Simulation summary

Calculations on ordered Al₀.₅In₀.₅Sb in #115 with DFT (LDA) yield a V/N of 30.8 Å³/atom. With WC, we obtain for ordered In₀.₅Ga₀.₅As in #65 a V/N of 27.0 Å³/atom. Calculations on Hg₄Zn₄Se₅S₃ in #1 with MACE-MPA-0 (machine-learned potential) yield a V/N of 25.6 Å³/atom. With GAM, we obtain for Ti₆Ga₂C in #189 a V/N of 14.9 Å³/atom. Calculations on Ca4AsBiO in I4mm with DFT-PBEsol yield a V/N of 24.2 Å³/atom. Calculations on LiSr₂CuO₄ in #123 with SevenNet-0 (machine-learned potential) yield a V/N of 13.6 Å³/atom. Calculations on Sn2Bi2STe4 in R3m with rVV10 yield a V/N of 34.1 Å³/atom. With DFT-PBEsol, we obtain for Cs₂LiScCl₆ in #225 (external pressure of 1 GPa) a V/N of 25.2 Å³/atom. In the lab, Cs2LiScCl6 (R-3m) at ambient pressure shows a volume of 27.66 Å³/atom (diffraction).